{"formula": "monoclinic Sc2B3N5", "sg": "C2", "xc": "PET-MAD-S 1.6 (machine-learned potential)", "lowest zone-center optical phonon frequency (negative if imaginary) [1/cm]": 140.8}
{"formula": "sillimanite (Al2SiO5)", "case": "-1.5% (100) biaxial strain", "xc": "DFT-PBEsol", "cell volume per atom [A^3/atom]": 10.3, "expt.": "unstrained Al2SiO5 (Pnma): volume = 10.35 Å³/atom (diffraction)"}
{"formula": "rhombohedral LaAgO3", "sg": "R-3c", "case": "starting from the R3c structure", "xc": "SevenNet-l3i5 (machine-learned potential)", "energy per atom referenced to the R-3c structure [meV/atom]": 0.00}
{"formula": "orthorhombic Ti2NbVO8", "sg": "Pmmm", "case": "under biaxial strain of -1.5% in the (001) plane, other dimensions fixed", "xc": "DFT-PBE", "average nearest-neighbour interatomic distance [Å]": 1.958, "shortest Nb–neighbor distance in the first coordination shell [Å]": 1.982, "longest Nb bond length in the first coordination shell [Å]": 1.995}